First-principles data

We ran r²SCAN+rVV10 on C20H13N3S (space group P-1) and found that its volume is 10 Å³/atom.

When Tl3Mn2USe6 (space group C2/m) is calculated with r²SCAN+rVV10, the volume is 26 Å³/atom.

When V4O3F9 (space group P1) is calculated with r²SCAN+U, the volume is 13 Å³/atom.

We ran DFT-r2SCAN on Hg2CdO2(SeO4) (space group P-1) and found that its volume is 16 Å³/atom. As measured, it has a volume of 15.30 Å³/atom (diffraction).

We ran DFT-r2SCAN on Co2Ni8Pd (space group C2/m) and found that its volume is 11 Å³/atom.

When LuCoIr2B2 (space group Cmmm) is calculated with DFT-r2SCAN, the volume is 12 Å³/atom.

When MgCoMnO4 (space group P2/m) is calculated with r²SCAN+U, the volume is 10 Å³/atom.

We ran r²SCAN+rVV10 on Cs3Ta2OCl10 (space group I4/mmm) and found that its volume is 30 Å³/atom.

We ran r²SCAN+rVV10 on SbP5O15 (space group P21/m) and found that its volume is 13 Å³/atom.

We ran r²SCAN+rVV10 on BiNpCl2F6 (space group Pmmn) and found that its volume is 19 Å³/atom.

We ran r²SCAN+rVV10 on Zr2AsS2 (space group R-3m) and found that its volume is 22 Å³/atom.

When La5CuTi2O7S5 (space group Pnma) is calculated with DFT-r2SCAN, the volume is 18 Å³/atom. In experiments on La5CuTi2O7S5 (Pnma), the volume is 17.51 Å³/atom (diffraction).